Task: estimate the PBEsol result for ScInTe2 (P-3m1, no. 164) ((3+3) SL).
Answer: volume 28 Å³/atom

Q: What does r2SCAN give for L12 Pt3Ga?
A: The volume is 15 Å³/atom.
In the lab, Pt3Ga (P4/mbm) shows a volume of 14.76 Å³/atom (diffraction).

Task: estimate the HSE06 result for RhAuIn4 (P4/mmm).
Answer: volume 22 Å³/atom

Task: estimate the MACE-MPA-0 (machine-learned potential) result for SrCaCo4Ga4 (P2/c, no. 13) ((2+2) SL).
Answer: volume 18 Å³/atom

Task: estimate the PBEsol result for Fe4Pt6CoNi (P4/mmm, no. 123) ((1+1) SL).
Answer: volume 13 Å³/atom

Q: What does HSE06 give for Y3PSbAs (P4/mmm) (1 + 1 superlattice)?
A: The volume is 26 Å³/atom.

Task: estimate the PET-OMat-S (machine-learned potential) result for K2BrCl (P4/mmm, no. 123) ((3+3) SL).
Answer: volume 35 Å³/atom

Q: What does PBEsol give for CoFeAl4 (P4/mmm, no. 123)?
A: The volume is 13 Å³/atom.

Q: What does PBEsol give for TiWRu6Al4 (Pmmm, no. 47) ((1+1) SL)?
A: The volume is 14 Å³/atom.

Task: estimate the r2SCAN+rVV10 result for Y2NiRh (Pmma, no. 51) ((1+1) SL).
Answer: volume 21 Å³/atom

Q: What does PBEsol give for LiNaNb2Se6 (Amm2, no. 38)?
A: The volume is 32 Å³/atom.

Task: estimate the r2SCAN result for Ti3Nb (Pmmn, no. 59).
Answer: volume 17 Å³/atom

Q: What does vdW-DF-cx give for TiSnO4 (P2/c, no. 13) ((1+1) SL)?
A: The volume is 11 Å³/atom.

Q: What does PET-OMat-S (machine-learned potential) give for NbGa (I4_1/amd, no. 141)?
A: The volume is 17 Å³/atom.

Task: estimate the r2SCAN+D4 result for BaCuSi2 (Cmcm, no. 63).
Answer: volume 21 Å³/atom

Task: estimate the r2SCAN+rVV10 result for SnZnSSe (P3m1).
Answer: volume 26 Å³/atom

Task: estimate the SOGGA result for gamma′-TiCo3.
Answer: volume 11 Å³/atom
When it is measured, the volume is 11.38 Å³/atom (diffraction).

Task: estimate the HSE06 result for Pd2AgAl (P4/mmm, no. 123).
Answer: volume 15 Å³/atom

Task: estimate the PBEsol result for VMoC2 (P3m1) (2 + 2 superlattice).
Answer: volume 10 Å³/atom

Q: What does PBEsol give for Ta8CuAuGa2 (P422) (1 + 1 superlattice)?
A: The volume is 17 Å³/atom.

Q: What does PET-OMat-S (machine-learned potential) give for ZrS2 (Fm-3m, no. 225)?
A: The volume is 20 Å³/atom.

Task: estimate the vdW-DF3-opt1 result for ZrSeS (P2/m, no. 10).
Answer: volume 23 Å³/atom

Task: estimate the HISS result for Ag2ScAlO4 (P2/m, no. 10) ((1+1) SL).
Answer: volume 12 Å³/atom

Q: What does PBEsol give for SnSeS (I2_12_12_1, no. 24) ((1+1) SL) (remark: doubtful: two programs disagree under PBEsol)?
A: The volume is 29 Å³/atom.

Task: estimate the HSE12 result for AgCuIn2 (P-6m2, no. 187).
Answer: volume 20 Å³/atom

Task: estimate the r2SCAN result for HfZrTiAlN (Pmma, no. 51) ((2+2) SL).
Answer: volume 16 Å³/atom

Q: What does PBEsol give for Hf4CN2 (I-4m2, no. 119)?
A: The volume is 13 Å³/atom.

Q: What does PET-OMat-S (machine-learned potential) give for UPS (P4/nmm, no. 129)?
A: The volume is 19 Å³/atom.
When it is measured, the volume is 19.34 Å³/atom (diffraction).

Task: estimate the PET-OMAD-S (machine-learned potential) result for Sb (I4_1/amd, no. 141).
Answer: volume 28 Å³/atom
In experiments on Sb (R-3m), the volume is 30.21 Å³/atom (299 K, diffraction).

Task: estimate the r2SCAN result for Hf2TaNbMn4 (P4/mmm, no. 123) ((1+1) SL).
Answer: volume 15 Å³/atom

Q: What does rev-vdW-DF2 give for VS2 (P-3m1, no. 164)?
A: The volume is 17 Å³/atom.

Task: estimate the HSE06 result for wurtzite GaN (P63mc).
Answer: volume 11 Å³/atom
Experiment gives GaN (P63mc) a volume of 11.52 Å³/atom (diffraction).